Simulation summary

1. trigonal Se: r2SCAN+rVV10 (remark: without LO-TO splitting) top zone-centre optical mode 230 cm-1; vs observed: highest zone-centre phonon = 233 cm⁻¹ (trigonal, vibrational spectroscopy)
2. Pb3Ta2O8 in C2: PET-OMAD-S (machine-learned potential) (remark: without LO-TO splitting) top zone-centre optical mode 819 cm-1
3. InScAl2N4 in Pmm2: GGA-PBE (remark: without LO-TO splitting) top zone-centre optical mode 692 cm-1
4. HfTa2NbC4 in I4/mmm: PET-MAD-S 1.6 (machine-learned potential) (remark: without LO-TO splitting) top zone-centre optical mode 654 cm-1
5. wurtzite BeO: r2SCAN meta-GGA (remark: without LO-TO splitting) top zone-centre optical mode 890 cm-1; vs observed: highest zone-centre phonon = 1097 cm⁻¹ (bromellite, Raman)
6. Mg3S2Se in P-3m1, +1% biaxial strain in the (11-20) plane: DFT-LDA (remark: without LO-TO splitting) top zone-centre optical mode 368 cm-1
7. HfZr5N6 in C2/m: PET-MAD-S 1.6 (machine-learned potential) (remark: without LO-TO splitting) top zone-centre optical mode 497 cm-1
8. CdZnSeTe in Pmm2, +2% biaxial strain in the (001) plane: Stillinger-Weber (force field) (remark: without LO-TO splitting) top zone-centre optical mode 294 cm-1
9. Ge4SeS3 in Pm-3m: PET-OMat-S (machine-learned potential) (remark: without LO-TO splitting) top zone-centre optical mode 141 cm-1
10. SnPtS4 in P-3m1: DFT-LDA (remark: without LO-TO splitting) top zone-centre optical mode 349 cm-1
11. InBN2 in P3m1: GGA-PBEsol (remark: without LO-TO splitting) top zone-centre optical mode 1136 cm-1
12. Zn3SiSe in P3m1: MACE-MPA-0 (machine-learned potential) (remark: without LO-TO splitting) top zone-centre optical mode 259 cm-1
13. Fe2RuPb in Fm-3m: SevenNet-l3i5 (machine-learned potential) (remark: without LO-TO splitting) top zone-centre optical mode 176 cm-1
14. ilmenite-type MgTiO3, at 2.5 GPa: rigid-ion Morse (force field) (remark: without LO-TO splitting) top zone-centre optical mode 809 cm-1; vs observed: MgTiO3 (R-3) at ambient pressure: highest zone-centre phonon = 714 cm⁻¹ (powder, 293 K, Raman spectroscopy)
15. rutile-type ZrO2 in P4_2/mnm: GGA-PBEsol (remark: without LO-TO splitting) top zone-centre optical mode 769 cm-1; vs observed: ZrO2 (monoclinic, P21/c): highest zone-centre phonon = 753 cm⁻¹ (powder, Raman spectroscopy)
16. PbSnTe2 in P4/mmm: vdW-DF (remark: without LO-TO splitting) top zone-centre optical mode 63 cm-1; vs observed: Pb0.5Sn0.5Te (alloy, cubic rocksalt, Fm-3m): highest zone-centre phonon = 29.04 cm⁻¹ (5 K, inelastic neutron scattering)
17. wurtzite AlP in P6_3mc: PET-OMat-S (machine-learned potential) (remark: without LO-TO splitting) top zone-centre optical mode 428 cm-1
18. hexagonal BaTiO3, -1% uniaxial strain along [1-100]: PET-MAD-S 1.6 (machine-learned potential) (remark: without LO-TO splitting) top zone-centre optical mode 782 cm-1; vs observed: unstrained BaTiO3 (P4mm): highest zone-centre phonon = 519 cm⁻¹ (polycrystal, Raman)
19. Ti4CrFe2Cu in R3m: SevenNet-0 (machine-learned potential) (remark: without LO-TO splitting) top zone-centre optical mode 250 cm-1
20. Sn2ZrTiO6 in P4mm: GGA-PBE (remark: without LO-TO splitting) top zone-centre optical mode 839 cm-1
21. tetragonal SrTiO3 in I4/mcm, +1.5% biaxial strain in the (001) plane, other dimensions held: rigid-ion Morse (force field) (remark: doubtful: this method may have relaxed the cell to another structure than the given one; without LO-TO splitting) top zone-centre optical mode 669 cm-1; vs observed: unstrained SrTiO3 (cubic perovskite, Pm-3m): highest zone-centre phonon = 544 cm⁻¹ (single crystal, 300 K, infrared ellipsometry)
22. Ba2ZrSnO6 in P4/mmm: rigid-ion Morse (force field) (remark: without LO-TO splitting) top zone-centre optical mode 846 cm-1
23. HfTaN2 in P-6m2, +1.5% uniaxial strain along [0001], other dimensions held: GGA-PBEsol (remark: without LO-TO splitting) top zone-centre optical mode 639 cm-1
24. Mg6S4SeTe in P3m1: PET-MAD-S 1.6 (machine-learned potential) (remark: without LO-TO splitting) top zone-centre optical mode 403 cm-1